First-principles data

scandium zinc silicide (Sc2Zn3Si) [Fmmm, orthorhombic] by PBEsol → formation energy from the elements -0.51 eV/atom
Ru3CuAl2 [P3m1] by LDA → formation energy from the elements -0.11 eV/atom
diamond (carbon) by PET-OMat-S (machine-learned potential) → V/N 5.7 A^3/atom [observed: volume = 5.67 Å³/atom (313 K, diffraction)]
scandium selenide (ScSe4) [P4/mcc, tetragonal] by r2SCAN → elastic constant C33 76.18 GPa, elastic constant C44 17.25 GPa, Poisson's ratio (Hill) 0.227, longitudinal sound speed in the polycrystalline material 3.982 km/s, transverse elastic wave velocity in the polycrystal 2.367 km/s, Debye temperature Θ_D from the average sound velocity 269.6 K
copper bismuth aluminum selenide (Cu2BiAlSe4) [I-42m, tetragonal] by PBEsol (remark: doubtful: the gap is so narrow that the bands may be inverted) → hole conductivity effective mass (directional harmonic mean) 0.525 m0
indium gallium arsenide (In2GaAs3) [Immm, orthorhombic] by PBEsol → near-Fermi-level density of states (DOS, window half-width ≈ 0.2 eV) 0.553 states/eV per atom
IrPt4Ag3 [P3m1], +1.5% biaxial strain in the (0001) plane by MGGAC → near-Fermi-level density of states (DOS, window half-width ≈ 0.2 eV) 0.930 states/eV per atom, spin polarization near the Fermi level -6.49 %
C18H8N4Te2 [C2/m, monoclinic], at 1 GPa by r²SCAN+rVV10 → near-Fermi-level density of states (DOS, window half-width ≈ 0.4 eV) 0.127 states/eV per atom
Bi3ScS3Te3 [Pm, monoclinic] by rev-vdW-DF2 → V/N 29.2 A^3/atom
LiAuH2S2 [Pm, monoclinic], at 9 GPa by r2SCAN (remark: doubtful) → average electron effective mass 0.40 m0
SrInVF6 [P312] by PBEsol → V/N 18.1 A^3/atom
C10H8BrN3O2 [P21/m, monoclinic], -2% biaxial strain in the (001) plane by HSE06+D3(BJ) (remark: doubtful) → hole conductivity effective mass (directional harmonic mean) 4.303 m0
copper germanide (Cu8Ge) [I4/mmm, tetragonal] by PET-MAD-S 1.6 (machine-learned potential) → modulus of rigidity (Hill average) 50.33 GPa, Hill-averaged Young's modulus 133.4 GPa, elastic constant C11 219.9 GPa, elastic constant C12 52.30 GPa, elastic constant C13 110.1 GPa, elastic constant C33 161.6 GPa
intermetallic CrCo4Ga3 [P4/mmm, tetragonal] by PBEsol → bulk modulus B 209 GPa
Cu2SiSe3 [P21/c], -0.75% biaxial strain in the (001) plane by PBEsol → largest Si–ligand distance in the first coordination shell 2.340 Å, out-of-plane strain ε_⊥ for the (001) orientation 0.735 %
intermetallic TlSnBi [I4mm, tetragonal] by PBEsol → V/N 29.0 A^3/atom
Mg2LaInSi [I4mm] by optB86b-vdW (remark: doubtful: it includes the strain energy of another functional's geometry) → formation energy from the elements -0.40 eV/atom
AgBC4PN3 [R3m, rhombohedral], +1.2% uniaxial strain along [11-20] by HSE06 → lattice parameter c 10.82 Å, crystallographic density D_x 1.903 g cm⁻³, mean distance to the closest neighbouring atom 1.380 Å, smallest first-neighbour distance of nitrogen 1.151 Å, largest N–ligand distance in the first coordination shell 1.152 Å, mean lateral strain ε_lat -0.497 %
BaH4O2Br2 [C2/m, monoclinic], on the lattice of SrH4O2Br2 by HSE06 → calculated smallest valence-to-conduction band gap at the same k-point 6.295 eV
Cs6OSe2 [P-3m1, trigonal], at 1.5 GPa by HSE06 → V/N 36.3 A^3/atom
lead ruthenium oxide (PbRuO3) [P21/m, monoclinic], at 6 GPa by LDA → calculated band gap 0.37 eV
ZnSe (zinc monoselenide) [P63mc, hexagonal], on the lattice of ZnS by PBEsol → average electron effective mass 0.12 m0 [observed: unstrained ZnSe (F-43m): electron mass = 0.142 m_e]
intermetallic Mn6ZnSn [Pm, monoclinic] by r2SCAN → V/N 15.7 A^3/atom
barium manganese phosphide (BaMnP) [P4/nmm, tetragonal] by SevenNet-0 (machine-learned potential) → min. optical phonon freq. at Γ (imag. as negative) 51.34 cm^-1